DFT (r2SCAN) gives TlBiS2 (space group R-3m) a volume of 27.3 Å³/atom. In the lab, TlBiS2 (R-3m) shows a volume of 26.59 Å³/atom (295 K, diffraction).

DFT-PBEsol gives AsCu3Li3P (space group No. 156) (uniaxial [1-100] strain of +1%) a volume of 13.4 Å³/atom.

MACE-MPA-0 (machine-learned potential) predicts that GeNi4Si3 (space group No. 146) (biaxial ε_∥ = +1.5%, (0001) plane) has a volume of 11.8 Å³/atom.

SevenNet-0 (machine-learned potential) predicts that ThRu2Ge2 (space group I4/mmm) has a volume of 18.6 Å³/atom.

DFT-PBE gives CsSnClIBr (space group P4/mmm) (-1.2% uniaxial strain along [100]) a volume of 42.1 Å³/atom.

DFT-PBE gives AlCaO4Y (space group No. 107) a volume of 11.5 Å³/atom.

PBE+D3(BJ) predicts that HfPtSe4 (space group No. 10) (biaxial ε_∥ = -3.6%, (100) plane) has a volume of 21.5 Å³/atom.

rev-vdW-DF2 gives Cu3NaRu2S6 (space group No. 12) a volume of 19.8 Å³/atom.

DFT (LDA) gives HfTe2 (space group No. 194) a volume of 28.2 Å³/atom.

PET-OMat-S (machine-learned potential) predicts that Li2ZnVO4 (space group P-6m2) has a volume of 10.7 Å³/atom.

PET-OMat-S (machine-learned potential) gives NbO8TiV2 (space group No. 47) a volume of 11.1 Å³/atom.

DFT (r2SCAN) predicts that beta-As2Mg3 (space group No. 164) has a volume of 21.1 Å³/atom. Experiment gives As2Mg3 (Pn-3m) a volume of 22.70 Å³/atom (diffraction).

PET-OMat-S (machine-learned potential) predicts that AsCCsLa2 (space group No. 99) has a volume of 39.5 Å³/atom.

PET-OMat-S+D3(BJ) (machine-learned potential) predicts that HfO2 (space group No. 137) (under 6 GPa) has a volume of 10.7 Å³/atom. Measurements on HfO2 (P21/c) at ambient pressure find a volume of 11.53 Å³/atom (diffraction).

DFT-PBEsol predicts that wurtzite AlP (space group P63mc) has a volume of 20.5 Å³/atom.

Stillinger-Weber (force field) predicts that CdHg2S3 (space group Cm) has a volume of 25.0 Å³/atom.